Computed values

Formula & Space group & System & Method & Remark & Result & lab value \\
\hline
MoTaSe$_4$ & P-6m2 & - & DFT (LDA) & - & volume 20.1 Å3/atom & - \\
ZrVN$_2$ & P-3m1 & - & DFT-PBEsol & - & B$_0$ 267 GPa & - \\
Pb2BiTaO6 & Amm2 & +2.25% shear strain between [001] and [100] & DFT-PBEsol & - & reciprocal of the direction-averaged inverse hole effective mass 0.600 m_e; strain energy -0.157 meV per atom; shear stress τ -0.095 GPa & - \\
2H-silver & - & (11-20) in-plane biaxial strain of -0.75% & SCC-DFTB (tight binding) & - & volume 19.2 Å3/atom & unstrained Ag (P63/mmc): volume = 17.81 Å³/atom (diffraction) \\
orthorhombic perovskite TiFeO$_3$ & - & (100) in-plane biaxial strain of +2% & DFT-PBEsol & not the ground state & magnetization M 0.80 μB per atom & - \\
ZrSi$_3$O$_8$ & C2 & - & DFT-PBEsol & - & theoretical direct band gap 5.264 eV & - \\
β-brass (CuZn) & Pm-3m & - & DFT-r2SCAN & - & B$_0$ 132 GPa & bulk modulus = 116.2 GPa (298 K, adiabatic) \\
InGaSSe & - & ultrathin sheet, isotropic in-plane strain of -0.5% & PBE0@PBE & - & theoretical band gap 3.23 eV & - \\
PbCdSe$_2$ & P3m1 & - & DFT-PBE & - & lattice parameter a 4.428 Å; lattice parameter c 8.190 Å; ρ 5.702 g/cm3; mean nearest-neighbour distance 2.759 Å & - \\
In$_4$N$_3$As & Amm2 & (010) in-plane biaxial strain of -2% & DFT-PBE & - & volume 18.6 Å3/atom & - \\
Ge$_2$BiSbTe$_5$ & Cm & - & DFT-HSE06 & - & theoretical direct band gap 0.384 eV & - \\
Sb2Te3 & R-3m & at 2 GPa & PBE0 & - & theoretical band gap 0.00 eV & Sb2Te3 (rhombohedral, R-3m) at ambient pressure: band gap = 0.3 eV \\
WMoGeSi$_3$ & Amm2 & +3% strain along [100], no Poisson relaxation & DFT-PBE & - & mean nearest-neighbour distance 2.621 Å; shortest center-to-vertex distance in the Mo coordination polyhedron 2.649 Å; distance from Mo to its farthest first-shell neighbor 2.703 Å & - \\
cubic niobium-tin & - & under 6 GPa & DFT-r2SCAN & - & electronic density of states near the Fermi level (within about 0.2 eV) 1.360 states/eV per atom & - \\
Sc$_2$AgGeN$_4$ & P-6m2 & - & DFT-r2SCAN & doubtful: it includes the strain energy of another functional's geometry & formation energy from the elements -0.67 eV atom⁻¹ & - \\
GaAl$_2$Sb$_3$ & Imm2 & - & HSE06@PBE & - & theoretical band gap 1.49 eV & - \\
In$_2$GaAlAs$_3$P & Cm & (001) in-plane biaxial strain of +2.4% & DFT-PBEsol & doubtful: the gap is so narrow that the bands may be inverted & reciprocal of the direction-averaged inverse hole effective mass 0.071 m_e & - \\
Mn$_3$Ru$_3$Sn$_2$ & P4mm & at the lattice parameters of Mn$_3$Co$_3$Sn$_2$ & DFT-PBEsol & - & magnetization M 0.94 μB per atom & - \\
Cd$_3$SeTe$_2$ & P-3m1 & - & DFT-r2SCAN & - & electronic density of states near the Fermi level (within about 0.2 eV) 0.281 states/eV per atom & - \\
PbAlGeH & P3m1 & ε_[0001] = +3%, uniaxial & DFT-PBEsol & - & average lateral strain -0.641 % & - \\
cubic cesium lead bromide & - & - & DFT-PBEsol & - & effective mass of electrons 0.17 m_e & - \\
Ag3Cu3Sn2 & Pm & +1% uniaxial strain along [100] & DFT-PBE & - & distance from Ag to its farthest first-shell neighbor 3.295 Å; average lateral strain -0.418 % & - \\
zinc-blende CdTe & F-43m & +1% uniaxial strain along [111] & WC & - & volume 34.6 Å3/atom & unstrained CdTe (F-43m): volume = 34.01 Å³/atom (diffraction) \\
Re$_2$Ag & Cmmm & - & DFT-r2SCAN & - & ρ 17.48 g/cm3; mean nearest-neighbour distance 2.696 Å; lattice parameter a 3.912 Å; lattice constant b 11.55 Å; lattice parameter c 4.039 Å; average distance from the Re site to the atoms in its nearest-neighbour shell 2.809 Å & - \\
ordered WS$_{0.75}$Se$_{1.25}$ & P3m1 & (0001) in-plane biaxial strain of -1% & PET-OMat-S+D3(BJ) (machine-learned potential) & - & volume 18.8 Å3/atom & - \\
Rb$_2$CoSe$_2$O$_6$ & C2/m & - & DFT-r2SCAN & - & highest spin moment of any atom 2.710 μ_B & - \\
ordered Hf$_{0.5}$Ti$_{0.5}$I$_4$ & P2 & - & PBE0 & - & theoretical direct band gap 2.700 eV & - \\
trigonal Se & P3121 & +2% uniaxial strain along [11-20] & GLLB-SC & - & theoretical direct band gap 1.740 eV & unstrained Se (P3221): smallest direct gap = 1.95 eV (at an unstated temperature) \\
Al$_2$Ga$_2$P$_3$As & Pm & ε_[100] = -1.6%, uniaxial & r2SCAN+D4 & - & effective mass of electrons 0.30 m_e & - \\
TaMoS$_4$ & Pm & (001) in-plane biaxial strain of +1.2% & PBE+D3(BJ) & - & volume 18.1 Å3/atom & - \\
ordered In$_{0.25}$Al$_{0.75}$N & C2/m & - & DFT-PBEsol & - & mean distance between the indium site and the 3 closest atoms 2.090 Å & - \\
Sr2RuNbO6 & I4/m & - & DFT-PBE & - & lattice parameter a 5.646 Å; lattice parameter c 8.043 Å; ρ 6.026 g/cm3; mean nearest-neighbour distance 2.132 Å & - \\